Computed values

[AM05] trigonal Mg2Hg2Se3Te [P3m1], +1% biaxial strain in the (0001) plane: volume = 29.9 Å³/atom
[PET-OMat-S (machine-learned potential)] quaternary Heusler CrFeCoGa [F-43m]: ΔEf = -0.04 eV per atom
[PET-OMat-S (machine-learned potential)] RbNaLi2S2 [P4mm]: min. optical phonon freq. at Γ (imag. as negative) = 79.46 cm^-1
[optPBE-vdW] triclinic HgIn2SeTe3 [P1]: CBM effective mass = 0.06 mₑ
[SevenNet-0 (machine-learned potential)] tetragonal YCu4Zn2 [I4/mmm], +1.5% biaxial strain in the (001) plane: volume = 15.3 Å³/atom
[GGA-PBEsol] La3AlS [Pm-3m]: ΔEf = -0.79 eV per atom
[SG4] tetragonal V7Ir [I4/mmm]: volume = 13.0 Å³/atom
[GGA-PBEsol] monoclinic Zr4PdPtSi4 [C2/m]: polycrystalline P-wave velocity = 6.284 km/s, aggregate shear-wave velocity VS = 3.619 km/s, ΘD (elastic) = 468.8 K
[HSE] monoclinic Ti2NbV2Fe [C2/m], -3% biaxial strain in the (100) plane: volume = 14.4 Å³/atom
[v2-sregTM] Mg2CoSn [P63/mmc], -2% uniaxial strain along [11-20]: electronic density of states near the Fermi level (within about 0.2 eV) = 0.546 states/eV per atom
[r2SCAN+D3(BJ)-ATM+SOC] monoclinic Cs4AuI2Cl [P2/m]: ΔEf = -1.59 eV per atom
[r2SCAN+D4] tetragonal AgInSe2, -3% uniaxial strain along [110]: volume = 27.5 Å³/atom; vs measured: unstrained AgInSe2 (I-42d): volume = 27.00 Å³/atom (diffraction)